Within r2SCAN, ordered In₀.₆Ga₀.₂Al₀.₂Sb [R3m, No. 160] is found to have a cell volume per atom of 33 Å³ per atom.
Nb₃VC₃Si [P3m1, No. 156] was studied in PBE, where its cell volume per atom equals 12 Å³ per atom.
BP [Fmm2, No. 42] was studied in r²SCAN+rVV10, where its cell volume per atom equals 17 Å³ per atom. Experimentally, BP (F-43m) has a volume of 11.68 Å³/atom (diffraction).
Within GFN1-xTB (tight binding), In₆PAs₅ [P3m1, No. 156] is found to have a cell volume per atom of 28 Å³ per atom.
KLuFe6O8 [R-3] was studied in PBE+U, where its cell volume per atom equals 12 Å³ per atom.
HgO2 [Pa-3] was studied in MACE-MPA-0 (machine-learned potential), where its cell volume per atom equals 15 Å³ per atom. When HgO2 (Pbca) is measured, the volume is 14.62 Å³/atom (diffraction).
HfZr₂O₆ [C2, No. 5] was studied in PBE, where its cell volume per atom equals 25 Å³ per atom.
Within MEAM (force field), AlN (-0.5% isotropic strain within the (101̄0) plane) is found to have a cell volume per atom of 10 Å³ per atom. As measured, unstrained AlN (P63mc) has a volume of 10.43 Å³/atom (diffraction).
Within LAK, TiAl [P6̄m2, No. 187] (+2% isotropic strain within the (0001) plane) is found to have a cell volume per atom of 17 Å³ per atom.
Within PBE, LiLuO₂ [I4₁/amd, No. 141] is found to have a cell volume per atom of 12 Å³ per atom.
LaTi2TaO8 [I-4m2] was studied in MACE-MPA-0 (machine-learned potential), where its cell volume per atom equals 13 Å³ per atom.
ordered W₀.₅Mo₀.₅S₁.₂₅Se₀.₇₅ [Pm, No. 6] (uniaxial strain ε = +1.2% along [100]) was studied in PBE+D3(BJ), where its cell volume per atom equals 18 Å³ per atom.
Within PBE, WMoN [I4₁md, No. 109] (uniaxial strain ε = +1% along [110]) is found to have a cell volume per atom of 12 Å³ per atom.
Within PET-OMat-S (machine-learned potential), PdAuAgPb [R3̄m, No. 166] (at 5 GPa) is found to have a cell volume per atom of 19 Å³ per atom.
RhAl4 [R-3m] was studied in MACE-MPA-0 (machine-learned potential), where its cell volume per atom equals 15 Å³ per atom.
Within SevenNet-l3i5 (machine-learned potential), KSn₂AsBr₂ [P6̄m2, No. 187] is found to have a cell volume per atom of 33 Å³ per atom.